PtSn<sub>4</sub> (Ccce), (001) biaxial strain, ε = +1.5% / GGA-PBEsol / volume 24 Å³ per atom [lab value: unstrained PtSn4 (Ccce): volume 23.39 Å³/atom (diffraction)]
ordered MoS<sub>0.5</sub>Se<sub>1.5</sub>, 2D slab, -0.75% equibiaxial in-plane strain / GGA-PBEsol (remark: doubtful) / ionization potential 5.6 eV
A15 Mo<sub>3</sub>Ga (Pm-3n), under an applied pressure of 3 GPa / DFT-LDA / volume 14 Å³ per atom [lab value: Mo3Ga (Pm-3n) at ambient pressure: volume 15.05 Å³/atom (2 K, diffraction)]
TaVNb<sub>2</sub>S<sub>8</sub>, 2D slab / GGA-PBEsol / net moment 0.1 μB per atom